According to PET-OMAD-S (machine-learned potential), Pb2Se3 (C2/c) (remark: doubtful: it relaxed to a cell whose proportions differ from the given one's by over 8%) has a volume per atom of 27 Å³ per atom.
At the DFT-PBEsol level, cubic Rb₂MnFeC₆N₆ (Fm3̄m) (+0.5% axial strain in the [111] direction) shows a volume per atom of 15 Å³ per atom.
At the DFT (LDA) level, trigonal Pt₂Al₃ (P3̄m1) (+1.2% axial strain in the [0001] direction) shows a volume per atom of 16 Å³ per atom.
At the MACE-MPA-0 (machine-learned potential) level, tetragonal SrHfSe₃ (I4/mcm) shows a volume per atom of 27 Å³ per atom.
At the PET-MAD-S 1.6 (machine-learned potential) level, cubic Mg₂Si (Fm3̄m) (+0.8% axial strain in the [111] direction) shows a volume per atom of 21 Å³ per atom. Experimentally, unstrained Mg2Si (Fm-3m) has a volume of 21.22 Å³/atom (diffraction).
At the hybrid DFT (HSE06) level, SrCaCu4O4 (I-4m2) shows a volume per atom of 14 Å³ per atom.
At the hybrid DFT (HSE06) level, triclinic SrCaMoO₅ (P1) shows a volume per atom of 16 Å³ per atom.
At the DFT-PBEsol level, trigonal HfZr₃P₄ (P3̄m1) shows a volume per atom of 18 Å³ per atom.
According to DFT-PBEsol, rhombohedral Zr₂BiAs (R3̄m) has a volume per atom of 23 Å³ per atom.
At the MACE-MPA-0 (machine-learned potential) level, HfTaRu2O8 (C2/m) shows a volume per atom of 12 Å³ per atom.
At the PET-MAD-S 1.6 (machine-learned potential) level, RbTaP2O8 (C2/m) shows a volume per atom of 16 Å³ per atom.
At the optB88-vdW level, tetragonal CSe₂ (P4₂/mnm) (at p = 6 GPa) shows a volume per atom of 22 Å³ per atom.